With r²SCAN, from the Fermi surface, we obtain for TiNiP (Pnma) a mean plasma frequency of 2.21 eV.
Calculations on RuSbTe (P2₁/c) (temperature: 300) with Boltzmann equation in PET-MAD, on a structure that the potential relaxed and DFT didn't yield a mean lattice thermal conductivity at 300 K by the Boltzmann equation in a learned potential of 16.09 W/(m K), a lattice thermal conductivity in its best direction at 300 K by the Boltzmann equation in a learned potential of 16.47 W/(m K), a lattice thermal conductivity in its worst direction at 300 K by the Boltzmann equation in a learned potential of 15.49 W/(m K), a ratio of the best direction's lattice thermal conductivity to the worst's at 300 K by the Boltzmann equation in a learned potential of 1.06, a mean lattice thermal conductivity with one isotope of each element at 300 K by the Boltzmann equation in a learned potential of 17.13 W/(m K) and a mean width of the phonons, as a share of their frequency, at 300 K by the Boltzmann equation in a learned potential of 0.3 %.
Calculations on Lu2NiIr (Fm-3m) with DFT (r2SCAN) yield a theoretical band gap of 0.00 eV.
With DFT (r2SCAN), we obtain for Y₄H₅ (P4̄2m) a density of 4.25 g/cm³, an energy above competing phases of 25 meV/atom, a cohesive energy of 3.77 eV/atom and a states at Fermi level of 0.25 per eV per atom.
Calculations on CaSnP₂Se₆ (P1̄) with DFT (r2SCAN) yield an electronic permittivity of 8.03, a lowest optical vibration at Γ of -27 cm⁻¹ and a highest vibration at Γ, with the longitudinal shift of 477 cm⁻¹.
With DFT (r2SCAN), we obtain for SrPtRh₂O₆ (C2/c) a share of the lattice thermal conductivity that is tunnelling between modes at 300 K by the Boltzmann equation in r2SCAN of 3 %, a ratio of the lattice thermal conductivity in r2SCAN at 300 K in the best direction to that in the worst of 7.8, a lattice thermal conductivity in r2SCAN at 300 K in the worst direction of 3.12 W/(m K), a mean width of the phonons, as a share of their frequency, in r2SCAN at 300 K of 0.6 %, a lattice thermal conductivity in its best direction at 300 K by the Boltzmann equation in r2SCAN of 24.48 W/(m K) and a free path beyond which half of the heat is carried at 300 K by the Boltzmann equation in r2SCAN of 35.7 nm.
With hybrid DFT (HSE06), we obtain for PbFCl-type CaHBr a theoretical band gap of 5.37 eV.
Calculations on L21 Mn₂CrAl with DFT (PBE) yield a density of 6.68 g/cm³, an energy above competing phases of 30 meV/atom, a cohesive energy of 3.98 eV/atom and a states at Fermi level of 0.67 per eV per atom.
Calculations on CaPd₅ (P6/mmm) with DFT (r2SCAN) yield a volume of 17.9 Å³/atom. In experiments on it, the volume is 16.15 Å³/atom (diffraction).
With DFT (r2SCAN), we obtain for LiZnP (P4/nmm) a density of 3.57 g/cm³, an energy above competing phases of 98 meV/atom and a cohesive energy of 2.70 eV/atom.
With r²SCAN+rVV10, we obtain for CsPdPtSe₃ (C2/m) a density of 6.71 g/cm³, an energy above competing phases of 1 meV/atom and a cohesive energy of 3.99 eV/atom.
Calculations on NaZn₃BO₅ (P1) with hybrid DFT (HSE06) yield a theoretical least direct gap of 3.95 eV.
With DFT (r2SCAN), we obtain for Re₂Pt (Cmcm) a volume of 14.7 Å³/atom.
With r²SCAN+rVV10, we obtain for Ag₃TeI (Pmmn) a mean electron mass of 0.18 m_e.
Calculations on LiTaS₃ (R3c) with DFT (r2SCAN) yield a mean electron mass of 0.60 m_e.
Calculations on Rb₂KInF₆ (I4/m) with DFT (r2SCAN) yield an energy of formation of -2.99 eV/atom.
Calculations on KAl(SO₄)₂ (R3̄) with DFT (r2SCAN) yield a static permittivity of 6.2.
With the Bethe-Salpeter equation (on r²SCAN's bands), we obtain for RbCaHF₂ (P4/mmm) a binding energy of the lowest singlet exciton by the Bethe-Salpeter equation of 1.789 eV, a height of the first bright exciton above the lowest singlet of 0.000 meV, a separation of the lowest singlet from the first that isn't dark of 0.000 meV, a total oscillator strength of the first bright exciton of 5.42 per nm³, a best-polarised oscillator strength of the first bright exciton of 8.1 per nm³ and a height of the lowest singlet exciton above the lowest triplet of 756.4 meV.
Calculations on CaNi₂B₂ (I4/mmm) with r²SCAN+rVV10 (remark: the magnetic order is undecided) yield a net moment of 0.08 μB/atom.
With DFT (PBEsol), we obtain for LaGaAl (P6̄m2) a logarithmic mean energy of the phonons that couple of 11.8 meV, a London penetration depth without defects of 66 nm, a coherence length without defects of 419 nm, a spread of the superconducting gap over the Fermi surface of 32 % and a product of λ and the phonons' mean square energy of 118 meV².
Calculations on PdAgPb₂Bi₂ (F222) with DFT (r2SCAN) yield a volume of 25.2 Å³/atom.
Calculations on ZrCu₂Be₃ (R3m) with DFT (r2SCAN) yield a net moment of 0.00 μB/atom.
With DFT (r2SCAN), we obtain for Na₂BaSrH₆ (R3) a bulk modulus of 20 GPa.
Calculations on MgPdSn (P-62m) with DFT (r2SCAN) yield a density of 7.31 g/cm³, an energy above competing phases of 31 meV/atom, a cohesive energy of 3.54 eV/atom and a states at Fermi level of 0.28 per eV per atom.